WV<sub>3</sub>N<sub>4</sub> in #156 by HISS+SOC => calculated bandgap energy 0.00 eV
Mg<sub>3</sub>Ga in #221 by HSEsol => calculated bandgap energy 0.00 eV
HgBiSb in #156 by HSEsol => calculated bandgap energy 0.00 eV
V<sub>6</sub>Mo<sub>3</sub>MnCr<sub>2</sub> in #65, uniaxial [010] strain of +1.2% by HSE12s+SOC => calculated bandgap energy 0.00 eV
V2Se5 in C2/c by HSE06 (remark: doubtful) => calculated bandgap energy 0.71 eV
Ca<sub>4</sub>Au in #221 by LDA => calculated bandgap energy 0.00 eV
Hf3ZrC4 in Pmmm by HSE06 => calculated bandgap energy 0.00 eV
ZrSn<sub>3</sub>S<sub>3</sub>Se<sub>5</sub> in #156 by HSE03 => calculated bandgap energy 1.03 eV
ZnIn<sub>2</sub>Te<sub>4</sub> (zinc indium telluride) in #82 by DD-r2SCANH => calculated bandgap energy 1.92 eV; vs expt.: band gap = 1.4 eV (indirect, photoconductivity)
Mg3TiAg4 in P4/mmm, on the lattice of Mg3ScAg4 by LDA => calculated bandgap energy 0.00 eV
TaRh<sub>2</sub> in #194 by HSE06 => calculated bandgap energy 0.00 eV
gamma′-NbCo<sub>3</sub> by HSEsol => calculated bandgap energy 0.00 eV
Ti2TaAl3 in Cmmm by optB88-vdW => calculated bandgap energy 0.00 eV
Ti<sub>3</sub>Mo<sub>2</sub>Ni in #123 by r2SCAN => calculated bandgap energy 0.00 eV
beta-germanium nitride, (10-10) in-plane biaxial strain of -3% by HSE06 => calculated bandgap energy 3.91 eV
B4 magnesium selenide, uniaxial [1-100] strain of +2.25% by ωB97X => calculated bandgap energy 7.93 eV; vs expt.: unstrained MgSe (zinc blende, F-43m): band gap = 4.05 eV (300 K)
BaRhAsO<sub>6</sub> in #149 by HSE06 => calculated bandgap energy 1.58 eV
CuInSe2 in P-4m2 by mBJ => calculated bandgap energy 0.35 eV; vs expt.: CuInSe2 (phase not stated): band gap = 1.03 eV (single crystal, listed with 7.7 K photoluminescence data)
Ir<sub>3</sub>CuAl<sub>4</sub> in #123 by HSE06 => calculated bandgap energy 0.00 eV
BaSiO<sub>3</sub> (barium metasilicate) in #166 by AM05 => calculated bandgap energy 3.49 eV
KLi2SbS4 in I-42m, +3% shear strain between [110] and [001] by LDA => calculated bandgap energy 2.05 eV
MnAs<sub>4</sub> in #2 by HSE06 => calculated bandgap energy 1.18 eV
CuAlGaS<sub>3</sub>Br in #8 by r2SCAN => calculated bandgap energy 1.52 eV
Cl<sub>3</sub>F in #36 by HSE06+D3 => calculated bandgap energy 4.41 eV
CrB-type yttrium monosilicide in #63, (100) in-plane biaxial strain of +1.5% by TPSS => calculated bandgap energy 0.00 eV; vs expt.: unstrained YSi (Cmcm): band gap = 0 eV (metallic, no gap)
AgAlS<sub>2</sub> (silver aluminum sulfide) in #33, under 6 GPa by HSE06 => calculated bandgap energy 3.50 eV; vs expt.: AgAlS2 (I-42d) at ambient pressure: band gap = 3.13 eV (single crystal, room-temperature gap)
TaPtPd<sub>4</sub> in #10 by r2SCAN+rVV10 => calculated bandgap energy 0.00 eV
SrRhAl<sub>4</sub>Si<sub>2</sub> in #123 by HSE06 => calculated bandgap energy 0.00 eV
Sr<sub>2</sub>PdGe in #38 by r2SCAN+SOC => calculated bandgap energy 0.00 eV
RuRh<sub>5</sub> in #65 by PBEsol => calculated bandgap energy 0.00 eV
YWN<sub>3</sub> in #6, (001) in-plane biaxial strain of -1.2% by WC => calculated bandgap energy 0.76 eV
YCo4Ga in F-43m by HSE06 => calculated bandgap energy 0.00 eV